Simulation summary

* GaOF (space group Pmn21): HSE06 calculated least direct gap 4.15 eV, calculated band gap with spin-orbit coupling 4.15 eV, density 5.50 g/cm³, energy above competing phases 46 meV/atom
* Al2Se3 (space group R-3m): HSE06 calculated least direct gap 1.85 eV; vs experiment: Al2Se3 (wurtzite, P63mc): band gap 3.1 eV (298 K)
* Li2PbSiO4 (space group I-42m): HSE06 calculated least direct gap 4.56 eV
* AgIn3Sb2Te2 (space group P-4m2): HSE06 calculated least direct gap 0.44 eV, calculated band gap with spin-orbit coupling 0.21 eV
* ZnMo8O10 (space group Cc): r²SCAN+U calculated least direct gap 0.88 eV
* K2TiTe3O12 (space group R-3m): r2SCAN calculated least direct gap 2.69 eV
* GaCrTeO6 (space group P42nm): HSE06 calculated least direct gap 3.70 eV
* FeGa2F9 (space group P-3m1): HSEsol calculated least direct gap 5.31 eV, calculated band gap with spin-orbit coupling 5.28 eV, density 3.79 g/cm³
* FeSi-type OsSi (space group P213): HSE06 calculated least direct gap 1.19 eV; vs experiment: band gap 0.34 eV (cubic FeSi type, 300 K)
* KCu11(PO4)4 (space group Cm): r²SCANh calculated least direct gap 1.92 eV, density 4.46 g/cm³, energy above competing phases 110 meV/atom
* monoclinic SrAl2O4: HSE06 calculated least direct gap 6.02 eV, calculated band gap with spin-orbit coupling 5.92 eV, density 3.55 g/cm³, energy above competing phases -11 meV/atom; vs experiment: optical gap 6.5 eV (onset of fundamental absorption in VUV spectra), band gap 6.5 eV
* Zn2TiO4 (space group P4322): HSE06 calculated least direct gap 4.18 eV; vs experiment: Zn2TiO4 (cubic inverse spinel, Fd-3m): optical gap 3.56 eV (direct Tauc plot, phase assigned within multiphase powder, diffuse reflectance Tauc plot)
* Cd2SbI (space group Pna21): HSE06 calculated least direct gap 1.50 eV, calculated band gap with spin-orbit coupling 1.32 eV
* chalcopyrite ZnSiAs2 (space group I-42d): HSE06 calculated least direct gap 1.77 eV; vs experiment: smallest direct gap 2.12 eV (300 K, reflectance spectra)
* patronite VS4: HSE06 calculated least direct gap 2.63 eV; vs experiment: band gap 1.0 eV (approximate)
* double perovskite Ba2InTaO6: HSE06 calculated least direct gap 5.97 eV, calculated band gap with spin-orbit coupling 5.88 eV, density 7.77 g/cm³, energy above competing phases -65 meV/atom
* GeSi7 (space group P-43m): HSE06 calculated least direct gap 0.96 eV, density 2.73 g/cm³, energy above competing phases 6 meV/atom
* ordered Mg0.5Zn0.5Se (space group P-4m2): HSE06 calculated least direct gap 2.94 eV, calculated band gap with spin-orbit coupling 2.80 eV
* scheelite-type PbWO4 (space group I41/a): HSE06 calculated least direct gap 4.55 eV, calculated band gap with spin-orbit coupling 4.17 eV; vs experiment: optical gap 4.3 eV (exciton peak from polarized reflectivity), band gap 4.7 eV (thermoluminescence and photocurrent)
* Cd2Ru2O7 (space group Fd-3m): HSE06 calculated least direct gap 1.54 eV
* GaAl2As3 (space group Cc): HSE06 calculated least direct gap 2.35 eV
* In2SnTe (space group P-4m2): HSE06 calculated least direct gap 0.14 eV, calculated band gap with spin-orbit coupling 0.00 eV
* Rb2SiS3 (space group C2/m): HSE06 calculated least direct gap 4.00 eV, calculated band gap with spin-orbit coupling 3.90 eV
* Cu2BeSnSe4 (space group I-4): HSE06+D3 calculated least direct gap 1.43 eV, calculated band gap with spin-orbit coupling 1.35 eV, density 5.72 g/cm³, energy above competing phases -7 meV/atom